DFT (PBEsol) run on Zr3Si3P8 (P-6, hexagonal), at 10 gigapascals finished: lattice constant a = 9.005 Å, lattice constant c = 3.341 Å, density = 4.286 g/cm³, mean distance to the nearest neighbour = 2.301 Å, shortest distance from P to its first shell of neighbours = 2.192 Å, longest distance from P to its first shell of neighbours = 2.664 Å
DFT (PBEsol) run on Ga3AlSbPAs2 (Pm), -1.5% biaxial strain in the (001) plane finished: lattice constant a = 5.622 Å, lattice constant b = 3.988 Å, lattice constant c = 8.179 Å, density = 4.878 g/cm³, mean distance to the nearest neighbour = 2.421 Å, shortest distance from Al to its first shell of neighbours = 2.387 Å
DFT (r2SCAN) run on Zn2Ge2AsP3 (C2), at 6 GPa finished: lattice constant a = 11.89 Å, lattice constant b = 5.373 Å, lattice constant c = 5.394 Å, density = 4.791 g/cm³, mean distance to the nearest neighbour = 2.305 Å, shortest distance from As to its first shell of neighbours = 2.375 Å
DFT (PBEsol) run on Mg3ZnO4 (P4/mmm, tetragonal) finished: lattice constant a = 2.991 Å, lattice constant c = 8.449 Å, density = 4.443 g/cm³, mean distance to the nearest neighbour = 2.103 Å, shortest distance from Zn to another atom = 2.115 Å
PBE+U run on Cr2P2VO8 (P21/c) finished: lattice constant a = 6.405 Å, lattice constant b = 4.875 Å, lattice constant c = 10.44 Å, β of the conventional cell = 90.20 °
PBE+D3(BJ) run on ZnSnO3 (C2/m) finished: lattice constant a = 15.21 Å, lattice constant b = 3.201 Å, lattice constant c = 5.582 Å, density = 5.673 g/cm³, mean distance to the nearest neighbour = 1.978 Å, β of the conventional cell = 90.41 °
DFT (PBEsol) run on Pb2AlTaO6 (P4/mmm, tetragonal) finished: lattice constant a = 3.946 Å, lattice constant c = 7.815 Å, density = 9.805 g/cm³, mean distance to the nearest neighbour = 2.083 Å, shortest distance from Ta to its first shell of neighbours = 1.973 Å, longest distance from Ta to its first shell of neighbours = 1.985 Å
DFT (PBEsol) run on BaPbZr2O6 (Pmm2, orthorhombic) finished: lattice constant a = 4.171 Å, lattice constant b = 8.333 Å, lattice constant c = 4.203 Å, density = 7.080 g/cm³, mean distance to the nearest neighbour = 2.183 Å
DFT (PBEsol) run on monoclinic InGaO3 (C2/m, monoclinic), (001)-plane biaxial strain: -0.8% finished: lattice constant a = 12.90 Å, lattice constant b = 3.207 Å, lattice constant c = 6.054 Å, density = 6.301 g/cm³, mean distance to the nearest neighbour = 1.900 Å, shortest distance from O to its first shell of neighbours = 1.829 Å
DFT (PBE) run on VNbS4, ultrathin sheet, uniaxially strained by -1% along a shortest lattice vector finished: lattice constant a = 3.249 Å, lattice constant b = 5.684 Å, mean distance to the nearest neighbour = 2.409 Å, height between the outermost atoms = 3.110 Å, shortest distance from S to its first shell of neighbours = 2.397 Å, longest distance from S to its first shell of neighbours = 2.463 Å
DFT (PBE) run on CoPtPdZn (Pmm2) finished: lattice constant a = 2.785 Å, lattice constant b = 3.618 Å, lattice constant c = 5.572 Å, density = 12.59 g/cm³, mean distance to the nearest neighbour = 2.648 Å, shortest distance from Pd to its first shell of neighbours = 2.669 Å
DFT (PBEsol) run on Al2NP (P3m1), -1.2% biaxial strain in the (0001) plane finished: lattice constant a = 3.419 Å, density = 2.791 g/cm³, mean distance to the nearest neighbour = 2.019 Å, longest distance from N to its first shell of neighbours = 2.033 Å, strain normal to the (0001) plane = 0.874 %
DFT (PBE) run on layered perovskite Li2SrTa2O7 (I4/mmm, tetragonal) finished: lattice constant a = 3.974 Å, lattice constant c = 18.50 Å, density = 6.539 g/cm³, mean distance to the nearest neighbour = 2.049 Å, shortest distance from Li to its first shell of neighbours = 2.082 Å, longest distance from Li to its first shell of neighbours = 2.082 Å; vs measured: a = 3.95, c = 18.2 Å (diffraction)
DFT (r2SCAN) run on MgCd2S3 (P63mc), at 6 GPa finished: lattice constant a = 4.002 Å, lattice constant c = 19.51 Å, density = 4.238 g/cm³, mean distance to the nearest neighbour = 2.429 Å, shortest distance from S to its first shell of neighbours = 2.380 Å, longest distance from S to its first shell of neighbours = 2.483 Å
DFT (PBE) run on GeZr2O6 (C2, monoclinic), under uniaxial strain of +1.5% in the [001] direction finished: lattice constant a = 9.969 Å, lattice constant b = 6.047 Å, lattice constant c = 6.504 Å, density = 2.975 g/cm³, mean distance to the nearest neighbour = 1.853 Å, shortest distance from O to its first shell of neighbours = 1.774 Å
DFT (r2SCAN) run on Si5C4Ge (Imm2, orthorhombic), (001)-plane biaxial strain: -2.25% finished: lattice constant a = 3.087 Å, lattice constant b = 16.06 Å, lattice constant c = 4.664 Å, density = 3.750 g/cm³, mean distance to the nearest neighbour = 1.926 Å, shortest distance from Ge to its first shell of neighbours = 2.268 Å
DFT (PBE) run on Ti4C3N (R-3m, rhombohedral), (0001)-plane biaxial strain: -2.25% finished: lattice constant a = 2.983 Å, lattice constant c = 30.21 Å, density = 5.169 g/cm³, mean distance to the nearest neighbour = 2.118 Å, shortest distance from N to its first shell of neighbours = 2.145 Å, longest distance from N to its first shell of neighbours = 2.145 Å
PBE+U run on EuCoGe2 (Immm) finished: lattice constant a = 4.338 Å, lattice constant b = 8.829 Å, lattice constant c = 16.28 Å
PBE+U run on CaV2P2O10 (Fdd2, orthorhombic) finished: lattice constant a = 11.76 Å, lattice constant b = 16.06 Å, lattice constant c = 7.312 Å; vs measured: a = 11.795, b = 15.784, c = 7.19 Å (293 K, diffraction, on the paper's own axes)
DFT (PBEsol) run on FeNiB2 (P2_1/m, monoclinic) finished: lattice constant a = 3.921 Å, lattice constant b = 3.017 Å, lattice constant c = 5.193 Å, density = 7.364 g/cm³, mean distance to the nearest neighbour = 1.944 Å, β of the conventional cell = 91.66 °
PBE+D3(BJ) run on NbWMo2S8 (P3m1, trigonal), (0001)-plane biaxial strain: +1% finished: lattice constant a = 3.218 Å, lattice constant c = 23.94 Å, density = 5.608 g/cm³, mean distance to the nearest neighbour = 2.424 Å, shortest distance from W to its first shell of neighbours = 2.420 Å, longest distance from W to its first shell of neighbours = 2.420 Å
PBE+D3(BJ) run on SnMgO2 (P4mm, tetragonal), at 4 gigapascals finished: lattice constant a = 3.830 Å, lattice constant c = 4.110 Å, density = 4.819 g/cm³, mean distance to the nearest neighbour = 2.045 Å, shortest distance from Sn to its first shell of neighbours = 2.198 Å, longest distance from Sn to its first shell of neighbours = 2.198 Å
DFT (PBE) run on Rb7VPAs3 (Pmn2_1, orthorhombic) finished: lattice constant a = 10.55 Å, lattice constant b = 9.615 Å, lattice constant c = 8.643 Å
DFT (PBEsol) run on GeSiO4 (Cmmm, orthorhombic) finished: lattice constant a = 6.053 Å, lattice constant b = 6.120 Å, lattice constant c = 2.779 Å, density = 5.313 g/cm³, mean distance to the nearest neighbour = 1.806 Å, shortest distance from Ge to its first shell of neighbours = 1.856 Å